First-principles data

When LuAlO3 (I4/mcm, No. 140) is calculated with PBEsol, the volume per atom is 9.7 Å³/atom.
When SrMgHfTiO6 (F-43m) (on the lattice of BaMgHfTiO6) is calculated with HSE06, the calculated minimum direct band gap is 2.848 eV.
We ran PET-OMat-S (machine-learned potential) on α-Sn (Fd-3m) (+1.5% biaxial strain in the (001) plane) and found that its lowest zone-centre optic mode frequency (negative when imaginary) is 174.0 1/cm.
When Au3P (P-3m1, No. 164) is calculated with PBEsol, the E_f is 0.20 eV/atom.
When MoSiC2 (P-4m2) (+3% biaxial strain in the (001) plane) is calculated with PBEsol, the lattice parameter along the a axis is 3.210 Å, the c-axis lattice parameter is 4.634 Å, the ρ is 5.150 g/cm3, the average nearest-neighbor distance ⟨dNN⟩ is 1.955 Å, the distance from molybdenum to the closest atom in its first coordination shell is 2.031 Å and the d_max from Mo to its first coordination shell is 2.031 Å.
When Na2LiF3 (P-3m1) is calculated with PBE, the lattice parameter along the a axis is 3.171 Å, the c-axis lattice parameter is 7.847 Å, the ρ is 2.671 g/cm3, the average nearest-neighbor distance ⟨dNN⟩ is 2.227 Å, the distance from fluorine to the closest atom in its first coordination shell is 2.151 Å and the d_max from F to its first coordination shell is 2.303 Å.
When NaLi3H4 (Pmmm, No. 47) is calculated with SevenNet-0+D3(BJ) (machine-learned potential), the lowest zone-centre optic mode frequency (negative when imaginary) is 169.3 1/cm.
When Mo (Im-3m, No. 229) is calculated with LDA (VWN), the D(E) averaged from about 0.2 eV below to about 0.2 eV above EF is 0.631 states/eV per atom and the average electron speed at the Fermi level is 7.953 10⁵ m/s.
When Sc2GaN3 (Immm, No. 71) is calculated with PET-MAD-S 1.6 (machine-learned potential), the bulk elastic modulus is 208 GPa.
We ran PET-MAD-S 1.6 (machine-learned potential) on TiPtSi (Pnma, No. 62) (-4.5% biaxial strain in the (001) plane, other dimensions held) (remark: without LO-TO splitting) and found that its highest-frequency Γ mode without LO–TO splitting is 500 1/cm.
When LaCoPdSi2 (I-4m2, No. 119) is calculated with PBEsol, the E_f is -0.83 eV/atom.
When FeZrF6 (Fm-3m) (on the lattice of MnZrF6) is calculated with PBEsol, the D(E) averaged from about 0.2 eV below to about 0.2 eV above EF is 0.846 states/eV per atom, the spin polarisation near the Fermi level is -100 % and the highest spin magnetic moment among all atomic sites is 3.698 μB.
We ran PBEsol on Fe6CoPtNi2 (P4mm, No. 99) and found that its D(E) averaged from about 0.2 eV below to about 0.2 eV above EF is 0.905 states/eV per atom, its spin polarisation near the Fermi level is -45.93 % and its highest spin magnetic moment among all atomic sites is 2.747 μB.
In the lab, CdSnO3 (Pnma) shows an optical gap of 3.0 eV (at an unstated temperature). We ran HSE06@PBE on CdSnO3 (R3c) and found that its calculated minimum direct band gap is 2.328 eV.
When Ag3In3PbSb (Pm, No. 6) is calculated with PBE, the calculated band gap Eg is 0.00 eV.
We ran GW (G0W0@PBE) on Pb2SnTiO6 (P4mm, No. 99) and found that its calculated minimum direct band gap is 3.485 eV.
When LiBiSn2O6 (P4/mmm) is calculated with mBJ (remark: doubtful), the orientationally averaged effective hole mass (harmonic average) is 2.041 m0.
When Hf2NbN3 (P-3m1, No. 164) (+4.5% uniaxial strain along [0001]) is calculated with PBE, the D(E) averaged from about 0.2 eV below to about 0.2 eV above EF is 0.333 states/eV per atom and the uniaxial normal stress (compression negative) is 13.70 GPa.
We ran PBE+U on NaVCr3O8 (Cm, No. 8) and found that its E_f is -2.20 eV/atom.
We ran MACE-MPA-0 (machine-learned potential) on FeCoNi (P2/m, No. 10) (+0.8% uniaxial strain along [001]) and found that its energy difference ΔE with respect to the unstrained lattice is 0.642 meV/atom and its uniaxial normal stress (compression negative) is 2.258 GPa.
When CdInAlO4 (Imma, No. 74) (+3% biaxial strain in the (001) plane) is calculated with MACE-MPA-0 (machine-learned potential), the volume per atom is 12.8 Å³/atom.
When CoPd2NiGe4 (Pm, No. 6) (-1.5% uniaxial strain along [001]) is calculated with LAK, the D(E) averaged from about 0.2 eV below to about 0.2 eV above EF is 0.280 states/eV per atom.
When delafossite PtCoO2 is calculated with PBE, the volume per atom is 10.5 Å³/atom.
We ran PBEsol on HfZrN2 (P-6m2, No. 187) (P-6m2 order with 25% unlike pairs) and found that its lattice parameter along the a axis is 3.142 Å, its c-axis lattice parameter is 21.65 Å, its ρ is 10.69 g/cm3 and its average nearest-neighbor distance ⟨dNN⟩ is 2.256 Å.
When Zn2GaAl3O8 (Cm, No. 8) (-1% uniaxial strain along [001]) is calculated with HSE06@PBE, the calculated band gap Eg is 4.05 eV.
We ran rSCAN on NbW2Mo2 (Fmm2, No. 42) (+0.75% biaxial strain in the (001) plane) and found that its calculated band gap Eg is 0.00 eV.
We ran rev-vdW-DF2 on Ta2O5 (Pmmn) (-1.5% biaxial strain in the (100) plane) and found that its orientationally averaged effective hole mass (harmonic average) is 2.058 m0.
We ran HSE06 on an isolated sheet of YI3 (on the lattice of BiI3) and found that its calculated minimum direct band gap is 4.319 eV.
When FeB-type TiSi (Pnma, No. 62) (+3% uniaxial strain along [010]) is calculated with r2SCAN, the lowest zone-centre optic mode frequency (negative when imaginary) is 175.5 1/cm.
When BiSbO4 (P-4m2, No. 115) is calculated with vdW-DF-C09 (remark: doubtful: it includes the strain energy of another functional's geometry), the E_f is -1.19 eV/atom.
When perovskite SrTaNO2 (I4/mcm) (+1.2% biaxial strain in the (001) plane) is calculated with PBEsol, the electron effective mass m* is 0.44 m0.
We ran PBEsol on wurtzite ZnO (-0.75% uniaxial strain along [11-20]) and found that its average Poisson strain is 0.276 %.